DFT results

- TaNbO5 (P21/m), (010) surface, 5.8 Å film: GGA-PBE calculated electronic band gap 2.3 eV
- ZnSrPF, (100) film, thickness of about 8 Å, with substitution of the outermost Zn by Ni: GGA-PBE calculated electronic band gap 0.0 eV
- AlAs (aluminum arsenide), (110) slab, 14.1 Å thick film: WC calculated electronic band gap 0.8 eV [experiment: bulk AlAs (F-43m): band gap = 2.16 eV (approximate)]
- rhombohedral LiAlS₂ (lithium aluminum disulfide) (R3m): HSE calculated electronic band gap 2.6 eV
- tetradymite-type Sb₂SeTe₂, sheet, 1-layer: PBE+D3 calculated electronic band gap 0.7 eV [experiment: bulk Sb2SeTe2 (R-3m): band gap = 0.34 eV (296 K, optical transmission)]
- triclinic GaAlIn₈P₆As₄ (P1): AM05 calculated electronic band gap 0.2 eV
- hexagonal Co₂Mg (P6₃/mmc), (10-10) slab, 12.3 Å thick film: r²SCAN calculated electronic band gap 0.0 eV
- monoclinic ordered Zr₀.₅Ti₀.₅O₂ (Pc): r²SCAN calculated electronic band gap 3.3 eV [experiment: Zr0.5Ti0.5O2 (alloy, Pbcn): band gap = 3.65 eV (diffuse reflectance at room temperature)]
- rhombohedral CrW₄ (R-3m), (0001) slab, 13.5 Å thick film: r2SCAN+rVV10 calculated electronic band gap 0.0 eV
- trigonal ZnHgMgS₃ (P3m1), (11-20) slab, 7.9 Å thick film: DFT-LDA calculated electronic band gap 1.7 eV
- hexagonal CrSi (chromium monosilicide) (P6₃/mmc), (11-20) slab, 8.3 Å thick film: DFT-LDA calculated electronic band gap 0.0 eV [experiment: bulk CrSi (P213): band gap = 0 eV (metallic, no gap)]
- triclinic ReSb₄ (P-1), (010) slab, 6.5 Å thick film: GGA-PBEsol calculated electronic band gap 0.0 eV
- wolframite-type scandium tantalate: GW (G₀W₀@PBEsol) calculated electronic band gap 5.8 eV
- CuSe2 (Pa-3), (001) surface, 12.1 Å film: r²SCAN calculated electronic band gap 0.0 eV [experiment: bulk CuSe2 (Pa-3): band gap = 0 eV (a metal, no gap)]
- B20 RuGe: GGA-PBE calculated electronic band gap 0.1 eV [experiment: band gap = 0.15 eV (B20 cubic, ceramic, electrical resistivity)]
- molybdomenite (lead selenite), sheet, 1-layer: r2SCAN+rVV10 calculated electronic band gap 4.3 eV [experiment: bulk PbSeO3 (P21/m): band gap = 3.17 eV]